We ran r²SCAN on a neutral S vacancy in CdS in R3m (under -0.75% of biaxial strain in the (111) plane, 32-atom cell) and found that its theoretical maximum gap around the Fermi energy is 2.137 eV and its theoretical gap between the highest occupied and lowest unoccupied levels is 2.137 eV. When undoped CdS (phase not stated) is measured, the band gap is 2.4 eV (bulk macrocrystals). We ran GGA-PBEsol on Zn substituting for Cu in Cu2GaAlO4 in P-3m1 (under -3% of biaxial strain in the (0001) plane, 1 in 8) (remark: doubtful: the moment doesn't fit the electron count, so bands are partly filled on this k-mesh) and found that its theoretical maximum gap around the Fermi energy is 0.926 eV and its theoretical gap between the highest occupied and lowest unoccupied levels is 0.000 eV. In the lab, undoped CuAl0.5Ga0.5O2 (alloy, R-3m) shows a band gap of 2.84 eV (optical absorption). We ran HSE on the B_Be defect in α-BeI2 in Ibam, orthorhombic (B doping level: 25%) and found that its theoretical maximum gap around the Fermi energy is 2.467 eV and its theoretical gap between the highest occupied and lowest unoccupied levels is 0.000 eV. We ran HSE06@PBE on the V_O⁰ defect (next to 2 Si) in GeN2OSi in Cm, monoclinic (30-atom host supercell) and found that its theoretical maximum gap around the Fermi energy is 4.775 eV and its theoretical gap between the highest occupied and lowest unoccupied levels is 4.775 eV. When Ba2HfO6Zr in P4/mmm, tetragonal is calculated with mBJ, the theoretical maximum gap around the Fermi energy is 4.271 eV and the theoretical gap between the highest occupied and lowest unoccupied levels is 4.271 eV. When Al2In5P7 in R3m, rhombohedral is calculated with PBE0@PBE, the theoretical maximum gap around the Fermi energy is 2.547 eV and the theoretical gap between the highest occupied and lowest unoccupied levels is 2.547 eV. When the Cu_W⁰ defect (6-fold site) in CuGaO8W2 in P2, monoclinic (24-atom host supercell) is calculated with GGA-PBE, the theoretical maximum gap around the Fermi energy is 1.434 eV and the theoretical gap between the highest occupied and lowest unoccupied levels is 0.000 eV. We ran r²SCAN on the I_S defect (site 3 of 3) in ordered WS1.5Se0.5 in P3m1, trigonal (1-in-12 replacement) and found that its theoretical maximum gap around the Fermi energy is 0.551 eV and its theoretical gap between the highest occupied and lowest unoccupied levels is 0.000 eV. When a neutral Se vacancy (next to 4 Mg) in MgZnSSe in P3m1 (48-atom cell) is calculated with GGA-PBE, the theoretical maximum gap around the Fermi energy is 1.230 eV and the theoretical gap between the highest occupied and lowest unoccupied levels is 1.230 eV. When ordered AlP0.5Sb0.5 in P-4m2, tetragonal is calculated with rVV10, the theoretical maximum gap around the Fermi energy is 0.622 eV and the theoretical gap between the highest occupied and lowest unoccupied levels is 0.622 eV. We ran GGA-PBEsol on a neutral Sc vacancy (site 1 of 3) in YSc3AlN5 in Cm (50-atom cell) and found that its theoretical maximum gap around the Fermi energy is 0.472 eV and its theoretical gap between the highest occupied and lowest unoccupied levels is 0.000 eV. When the Si_Ge⁰ defect (site 4 of 4) in ordered Ge0.8Si0.2 in P-1, triclinic (30-atom host supercell) is calculated with GFN1-xTB (tight binding), the theoretical maximum gap around the Fermi energy is 0.306 eV and the theoretical gap between the highest occupied and lowest unoccupied levels is 0.306 eV. Experimentally, undoped Ge0.8Si0.2 (diamond, random alloy, Fd-3m) has a band gap of 0.85 eV (300 K). When BiClTe in P6_3mc, hexagonal (-1% biaxial strain in the (0001) plane, indexed on the ordered cell) is calculated with PBEsol+D3(BJ), the theoretical maximum gap around the Fermi energy is 1.174 eV and the theoretical gap between the highest occupied and lowest unoccupied levels is 1.174 eV. In experiments on BiClTe (P63mc), the band gap is 0.77 eV (an absorption edge that doping may raise slightly, at 5 K, by infrared transmission, on thin flakes). We ran GGA-PBE on the B_Si defect in 3C-CSi (1-in-16 replacement) and found that its theoretical maximum gap around the Fermi energy is 1.353 eV and its theoretical gap between the highest occupied and lowest unoccupied levels is 0.000 eV. As measured, undoped CSi (3C, F-43m) has a band gap of 2.23 eV (298 K, indirect). When the Te_Sn⁰ defect (next to 2 Se and 1 Te) in GeSeSnTe in Pm, monoclinic (32-atom host supercell) is calculated with r2SCANh, the theoretical maximum gap around the Fermi energy is 0.524 eV and the theoretical gap between the highest occupied and lowest unoccupied levels is 0.524 eV. When the N_O defect (site 4 of 4) in CuMgO2 in P2_1/m, monoclinic (N doping level: 6.25%) is calculated with HSE (remark: doubtful: a missing or small moment may come from starting with too little spin, or none), the theoretical maximum gap around the Fermi energy is 1.406 eV, the theoretical gap between the highest occupied and lowest unoccupied levels is 1.406 eV, the total spin moment per cell is 1 μ_B and the largest atomic spin magnetic moment is 0.824 μ_B. We ran r2SCAN+rVV10 on the V_Te⁰ defect (site 4 of 4) in Bi4GeTe7 in P-3m1, trigonal (36-atom host supercell) and found that its theoretical maximum gap around the Fermi energy is 0.571 eV and its theoretical gap between the highest occupied and lowest unoccupied levels is 0.571 eV. As measured, undoped Bi4GeTe7 (P-3m1) has a band gap of 0.21 eV (powder, temperature dependence of resistivity in the intrinsic region). When Ge3N8Si2Sn in R3m, rhombohedral is calculated with GGA-PBE, the theoretical maximum gap around the Fermi energy is 2.120 eV and the theoretical gap between the highest occupied and lowest unoccupied levels is 2.120 eV. We ran PBE0@PBE on S substituting for N (site 1 of 2) in β-Si3N4 in P63/m (1 in 24) and found that its theoretical maximum gap around the Fermi energy is 3.616 eV, its theoretical gap between the highest occupied and lowest unoccupied levels is 1.491 eV, its total spin moment per cell is 1 μ_B and its largest atomic spin magnetic moment is 0.048 μ_B. In the lab, undoped Si3N4 (amorphous) shows a band gap of 5.0 eV (298 K). We ran GFN1-xTB (tight binding) on ordered Ge0.375Si0.625 in Pmm2, orthorhombic and found that its theoretical maximum gap around the Fermi energy is 0.350 eV and its theoretical gap between the highest occupied and lowest unoccupied levels is 0.350 eV. We ran GFN1-xTB (tight binding) on Ge5Si3 in P3m1 and found that its theoretical maximum gap around the Fermi energy is 0.337 eV and its theoretical gap between the highest occupied and lowest unoccupied levels is 0.337 eV. We ran HSE on Mg2O6SiSn in R3, rhombohedral and found that its theoretical maximum gap around the Fermi energy is 5.463 eV and its theoretical gap between the highest occupied and lowest unoccupied levels is 5.463 eV. We ran HSE06@PBE on the Ge_Hf⁰ defect in scheelite GeHfO4 (24-atom host supercell) and found that its theoretical maximum gap around the Fermi energy is 3.454 eV and its theoretical gap between the highest occupied and lowest unoccupied levels is 3.454 eV. We ran HSE on zinc-blende AlP and found that its theoretical maximum gap around the Fermi energy is 2.416 eV and its theoretical gap between the highest occupied and lowest unoccupied levels is 2.416 eV. Measurements on it find a band gap of 2.45 eV (300 K, indirect absorption edge).